First-principles data

formula  symmetry  system  theory  remark  result  experimental value
CaCu5-type LaNi5  P6/mmm  -  DFT (r2SCAN)  -  cell volume per atom 14.0 Å³ per atom  volume = 14.46 Å³/atom (diffraction)
ordered AlP$_{0.5}$As$_{0.5}$  R3m  +3.6% biaxial strain in the (0001) plane  GFN1-xTB (tight binding)  -  strain energy 23.00 meV/atom; average in-plane stress (tensile positive) 4.489 GPa  -
ordered AlAs$_{0.5}$Sb$_{0.5}$  P3m1  +2% uniaxial strain along [1-100], other dimensions held  PBE+D3  -  m$_h$* (harmonic average over directions) 0.219 mₑ; strain energy 3.474 meV/atom; stress along the uniaxial loading direction (positive for tension) 2.046 GPa  -
Fe$_7$Pd  Cmmm  -  DFT (PBE)  -  ρ$_{calc}$ 8.489 g/cc; average nearest-neighbor distance 2.450 Å; a 2.900 Å; cell length b 4.149 Å; lattice parameter c 16.17 Å; average distance from the Pd site to its 8 nearest neighbors 2.582 Å  -
InNaO  P4/mmm  -  DFT (PBEsol)  -  heat of formation -0.96 eV atom⁻¹  -
TiVO$_4$  P2$_1$/c  -  DFT (r2SCAN)  doubtful  DOS within ~0.4 eV of E$_F$ 0.339 states/eV per atom; spin polarization around the Fermi energy 98.15 %  -
SnCdO$_2$  Cm  -  HSE06@PBE  -  theoretical band gap 1.78 eV  -
HfZrSi$_2$O$_8$  I$\bar{4}$m2  -  DFT-LDA  -  m$_h$* (harmonic average over directions) 2.232 mₑ  -
Na$_3$CuCl$_4$  P$\bar{4}$3m  -  DFT (PBE)  -  cell volume per atom 27.3 Å³ per atom  -
ordered Sn$_{0.5}$Si$_{0.5}$O$_2$  P2  -  rigid-ion Morse (force field)  -  lowest optical phonon frequency at Γ (imaginary shown as negative) 23.89 cm^-1  -
ordered InP$_{0.5}$Sb$_{0.5}$  R3m  -  PET-OMat-S (machine-learned potential)  -  elastic constant C$_{44}$ 16.96 GPa  -
KAsO$_3$  Fd$\bar{3}$m  -  DFT (PBE)  -  cell volume per atom 12.8 Å³ per atom  KAsO3 (P21/c): volume = 17.18 Å³/atom (100 K, diffraction)